First-principles data

According to r2SCAN+U, MgMnTeO6 in P312 has a density of 5.18 g/cm³ and an energy above competing phases of -17 meV/atom.

According to r2SCAN meta-GGA, H3OCoCl3 in P63, No. 173 has a theoretical band gap of 1.61 eV.

According to r2SCAN meta-GGA, CrMnKTe2 in Cccm, No. 66 has a largest atomic moment of 4.17 μB, a magnetisation of 0.00 T and a lead of parallel spins over the best other order of -405 meV per magnetic atom.

According to r2SCAN+U fit to orders, Monte Carlo, VFeSb2O8 in Imm2, No. 44 (transition: Curie) has a Curie temperature by the fit to orders of 69 K.

At the HSE06+D3 level, Ag2CdSeI2 in Cmc21 shows a theoretical least direct gap of 2.13 eV, a density of 5.77 g/cm³ and an energy above competing phases of 48 meV/atom.

At the r2SCAN+rVV10 level, Sr5As3H in P63/mcm, No. 193 shows a volume of 27.1 Å³ per atom. Experiment gives it a volume of 27.93 Å³/atom (diffraction).

At the HSE06 hybrid DFT level, SrPS3 in P21/c shows a theoretical least direct gap of 4.27 eV.

According to r2SCAN meta-GGA, UCaF6 in P-6m2, No. 187 has a theoretical band gap of 1.08 eV.

At the GGA-PBE level, CrMn2Si in Fm-3m, No. 225 shows a net magnetic moment of 0.00 μB per atom.

According to GGA-PBE, TaFeO4 in P2/c, No. 13 has a formation energy of -2.14 eV per atom.

According to r2SCAN meta-GGA, CsYF4 in Fmmm has a net magnetic moment of 0.00 μB per atom.

According to r2SCAN+rVV10, Hg4AgO4Cl in C2/c, No. 15 has a net magnetic moment of 0.00 μB per atom.

According to r2SCAN meta-GGA, ZnIr in P63/mmc, No. 194 has a formation energy of -0.20 eV per atom.

According to r2SCAN+rVV10, zircon-type ThGeO4 has a net magnetic moment of 0.00 μB per atom.

According to HSE06 hybrid DFT, Cs2As4O7 in C2 has a theoretical band gap of 4.54 eV.

According to the learned potential PET-OMATPES, at its own relaxed structure and not DFT's, CrCsICl2 in P42/mnm, No. 136 has a volume in a learned potential, at its own relaxed structure of 31.76 Å³ per atom, a formation energy in a learned potential, at its own relaxed structures of -1.563 eV per atom and an energy above rivals in a learned potential, at its own relaxed structures of 61 meV per atom.

According to HSE06 hybrid DFT, BiSnMgLi5 in R3m, No. 160 has a formation energy of -0.51 eV per atom.

At the r2SCAN+U level, Ni6MnO7 in R-3m shows a density of 6.57 g/cm³ and an energy above competing phases of 7 meV/atom.

According to GGA-PBE, Cs3K2NaSb2 in P2/m has a volume of 47.8 Å³ per atom.

At the DD-r2SCANH level, BeLi4N2 in R-3m, No. 166 shows a theoretical band gap of 3.97 eV.

At the GGA-PBE level, V2SiO7 in I-4, No. 82 shows a volume of 29.9 Å³ per atom.

At the r2SCAN meta-GGA level, VRhO4 in P-1, No. 2 shows a formation energy of -1.82 eV per atom.

At the r2SCAN+rVV10 level, KAuTe2 in P4/mbm (no spin) shows a bulk modulus of 23 GPa.

At the r2SCAN+rVV10 level, BrCl3 in C2/m shows a net magnetic moment of 0.00 μB per atom.